Calculated properties

Within r2SCAN+rVV10, Rb2SbBr6 in Fm-3m is found to have a modulus of rigidity (G) of 8.7 GPa, an E-modulus of 22.6 GPa, a Poisson coefficient of 0.29, a volumetric mass density of 4.30 g/cm³, a bulk modulus of 18.2 GPa and a universal anisotropy factor A_U of 0.54.
Within DFT-r2SCAN, FeGa2Se3S in P1 is found to have a modulus of rigidity (G) of 24.6 GPa, an E-modulus of 61.9 GPa, a Poisson coefficient of 0.26, a volumetric mass density of 4.66 g/cm³, a bulk modulus of 42.8 GPa and a universal anisotropy factor A_U of 1.1.
Ca2Ag3AuAl4 in P-4m2 was studied in DFT-r2SCAN, where its modulus of rigidity (G) equals 24.8 GPa, its E-modulus equals 66.8 GPa, its Poisson coefficient equals 0.35, its volumetric mass density equals 5.72 g/cm³, its bulk modulus equals 72.1 GPa and its universal anisotropy factor A_U equals 0.48.
Ti4GePN2 in P-6m2 was studied in DFT-r2SCAN, where its modulus of rigidity (G) equals 114 GPa, its E-modulus equals 285 GPa, its Poisson coefficient equals 0.25, its volumetric mass density equals 5.38 g/cm³, its bulk modulus equals 189 GPa and its universal anisotropy factor A_U equals 0.34.
Within DFT-r2SCAN, AgCuGa2Se4 in I-4 is found to have a modulus of rigidity (G) of 24.1 GPa, an E-modulus of 64.1 GPa, a Poisson coefficient of 0.33, a volumetric mass density of 5.58 g/cm³, a bulk modulus of 63.6 GPa and a universal anisotropy factor A_U of 0.75.
Within DFT-r2SCAN, ordered Ba0.75Sr0.25Mg in P4/mmm is found to have a modulus of rigidity (G) of 11.4 GPa, an E-modulus of 28.0 GPa, a Poisson coefficient of 0.23, a volumetric mass density of 3.04 g/cm³, a bulk modulus of 17.4 GPa and a universal anisotropy factor A_U of 2.0.
Within DFT-r2SCAN, LaZnGe in P63/mmc is found to have a modulus of rigidity (G) of 50.6 GPa, an E-modulus of 124 GPa, a Poisson coefficient of 0.22, a volumetric mass density of 6.62 g/cm³, a bulk modulus of 74.0 GPa and a universal anisotropy factor A_U of 0.62.
PbSbO2Cl in Cmcm was studied in DFT-r2SCAN, where its modulus of rigidity (G) equals 26.4 GPa, its E-modulus equals 68.5 GPa, its Poisson coefficient equals 0.30, its volumetric mass density equals 6.93 g/cm³, its bulk modulus equals 51.2 GPa and its universal anisotropy factor A_U equals 1.6. In experiments on it, the density is 7.06 g/cm³ (nadorite, single crystal, calculated from X-ray cell).
Within DFT-r2SCAN, Sr2RuH6 in Fm-3m is found to have a modulus of rigidity (G) of 34.7 GPa, an E-modulus of 85.3 GPa, a Poisson coefficient of 0.23, a volumetric mass density of 4.29 g/cm³, a bulk modulus of 52.5 GPa and a universal anisotropy factor A_U of 0.14. As measured, Sr2RuH6 (Fm-3m) has a density of 4.25 g/cm³ (fluorite-type metal lattice).
Ca4AlSi3 in Pmm2 was studied in DFT-r2SCAN, where its modulus of rigidity (G) equals 39.2 GPa, its E-modulus equals 93.6 GPa, its Poisson coefficient equals 0.20, its volumetric mass density equals 2.27 g/cm³, its bulk modulus equals 51.1 GPa and its universal anisotropy factor A_U equals 0.10.
Ba3SnS4 in Pmm2 was studied in r2SCAN+rVV10, where its modulus of rigidity (G) equals 16.0 GPa, its E-modulus equals 42.0 GPa, its Poisson coefficient equals 0.32, its volumetric mass density equals 4.45 g/cm³, its bulk modulus equals 35.9 GPa and its universal anisotropy factor A_U equals 3.9.
D024 HfPd3 was studied in DFT-r2SCAN, where its modulus of rigidity (G) equals 90.3 GPa, its E-modulus equals 235 GPa, its Poisson coefficient equals 0.30, its volumetric mass density equals 13.1 g/cm³, its bulk modulus equals 196 GPa and its universal anisotropy factor A_U equals 0.10.
Within DFT-r2SCAN, fluorite calcium difluoride is found to have a modulus of rigidity (G) of 44.1 GPa, an E-modulus of 114 GPa, a Poisson coefficient of 0.29, a volumetric mass density of 3.22 g/cm³, a bulk modulus of 89.6 GPa and a universal anisotropy factor A_U of 0.37. As measured, it has a shear modulus of 42.7 GPa, a Young's modulus of 110 GPa, a Poisson's ratio of 0.28 (polycrystal, hot forged), a density of 3.181 g/cm³ (fcc) and a bulk modulus of 86.4 GPa (fluorite, isotropic polycrystal average).
Within DFT-r2SCAN, Sc2Mn3Si4 in P21/c is found to have a modulus of rigidity (G) of 82.4 GPa, an E-modulus of 189 GPa, a Poisson coefficient of 0.15, a volumetric mass density of 4.66 g/cm³, a bulk modulus of 87.4 GPa and a universal anisotropy factor A_U of 0.29.
Within DFT-r2SCAN, MgAgAl in Imma is found to have a modulus of rigidity (G) of 47.2 GPa, an E-modulus of 119 GPa, a Poisson coefficient of 0.26, a volumetric mass density of 4.88 g/cm³, a bulk modulus of 82.4 GPa and a universal anisotropy factor A_U of 0.44.
ScZrAu2Ga2 in P-6m2 was studied in DFT-r2SCAN, where its modulus of rigidity (G) equals 55.0 GPa, its E-modulus equals 144 GPa, its Poisson coefficient equals 0.30, its volumetric mass density equals 10.1 g/cm³, its bulk modulus equals 117 GPa and its universal anisotropy factor A_U equals 0.50.
SrCa2Ga6 in P6/mmm was studied in DFT-r2SCAN, where its modulus of rigidity (G) equals 36.4 GPa, its E-modulus equals 88.0 GPa, its Poisson coefficient equals 0.21, its volumetric mass density equals 4.53 g/cm³, its bulk modulus equals 47.8 GPa and its universal anisotropy factor A_U equals 0.59.
Within DFT-r2SCAN, Hf5Rh6Au in Immm is found to have a modulus of rigidity (G) of 54.7 GPa, an E-modulus of 150 GPa, a Poisson coefficient of 0.37, a volumetric mass density of 14 g/cm³, a bulk modulus of 197 GPa and a universal anisotropy factor A_U of 0.27.
Within r2SCAN+U, LaNiO2(O2) in P-1 is found to have a modulus of rigidity (G) of 45.0 GPa, an E-modulus of 119 GPa, a Poisson coefficient of 0.32, a volumetric mass density of 5.62 g/cm³, a bulk modulus of 107 GPa and a universal anisotropy factor A_U of 1.3.
Within DFT-r2SCAN, Ca2LaSi4 in Immm is found to have a modulus of rigidity (G) of 50.4 GPa, an E-modulus of 121 GPa, a Poisson coefficient of 0.21, a volumetric mass density of 3.47 g/cm³, a bulk modulus of 68.4 GPa and a universal anisotropy factor A_U of 0.17.
CoIr2Zn in R3m was studied in DFT-r2SCAN, where its modulus of rigidity (G) equals 120 GPa, its E-modulus equals 312 GPa, its Poisson coefficient equals 0.30, its volumetric mass density equals 15.8 g/cm³, its bulk modulus equals 254 GPa and its universal anisotropy factor A_U equals 0.61.
Within DFT-r2SCAN, ZrNi2ZnAl4 in I4/mmm is found to have a modulus of rigidity (G) of 87.4 GPa, an E-modulus of 214 GPa, a Poisson coefficient of 0.22, a volumetric mass density of 5.51 g/cm³, a bulk modulus of 130 GPa and a universal anisotropy factor A_U of 0.05.
LaSc5Sb6 in C2/m was studied in r2SCAN+rVV10, where its modulus of rigidity (G) equals 38.2 GPa, its E-modulus equals 96.5 GPa, its Poisson coefficient equals 0.27, its volumetric mass density equals 5.66 g/cm³, its bulk modulus equals 68.5 GPa and its universal anisotropy factor A_U equals 1.2.
Dy2Te4O11 in C2/c was studied in DFT-r2SCAN, where its modulus of rigidity (G) equals 42.5 GPa, its E-modulus equals 104 GPa, its Poisson coefficient equals 0.23, its volumetric mass density equals 6.82 g/cm³, its bulk modulus equals 57.1 GPa and its universal anisotropy factor A_U equals 1.2.